Simulation summary

Calculations on a (112̄0) slab of hexagonal close-packed Lu (slab thickness = 10.4 Å) with PBEsol yield a vacuum work function of 3.15 eV. In the lab, Lu (P63/mmc) shows a work function of 3.3 eV (experimental value quoted from Michaelson's 1977 compilation). With revPBE, we obtain for a (010) slab of orthorhombic ordered W₀.₅Mo₀.₅ (Cmmm, no. 65) (slab thickness = 8.9 Å) a vacuum work function of 4.76 eV. Calculations on a (100) slab of ThCr2Si2-type Ir₂LaSi₂ (slab thickness = 8.3 Å) with r²SCAN yield a vacuum work function of 4.11 eV. Calculations on a (100) slab of orthorhombic ordered PdSn₀.₅Ge₀.₅ (Pmn2₁, no. 31) (slab thickness = 7.1 Å) with PBEsol yield a vacuum work function of 4.49 eV. Calculations on a (112̄0) slab of rhombohedral Al₄ZnPd (R3̄m, no. 166) (slab thickness = 4.2 Å) with PBEsol yield a vacuum work function of 4.48 eV. Calculations on a (010) slab of orthorhombic ordered NiSi₀.₅Ge₀.₅ (Pmc2₁, no. 26) (slab thickness = 11.3 Å) with PBEsol yield a vacuum work function of 4.43 eV. With rev-vdW-DF2, we obtain for a 2D form of hexagonal WAsBr (P6₃mc, no. 186) (2-layer-thick film) (remark: doubtful) a vacuum work function of 6.03 eV. With PBEsol, we obtain for a (001) slab of orthorhombic Ta₂HfSi₆ (C222, no. 21) (slab thickness = 19.9 Å) a vacuum work function of 4.25 eV. Calculations on a film, in (112̄0) orientation, of WN (ca. 7 Å thick) with LDA yield a vacuum work function of 4.83 eV. With PBE, we obtain for a (001) slab of cubic PdTe₂ (Pa3̄, no. 205) (slab thickness = 16.7 Å) a vacuum work function of 4.67 eV. Calculations on a (0001) slab of hexagonal ordered Hf₀.₂₅Ti₀.₇₅ (P6₃/mmc, no. 194) (slab thickness = 9.3 Å) with r²SCAN yield a vacuum work function of 4.47 eV. Calculations on a (001) slab of orthorhombic NbTa₂Ge₆ (C222, no. 21) (slab thickness = 6.8 Å) with vdW-DF-cx yield a vacuum work function of 4.26 eV.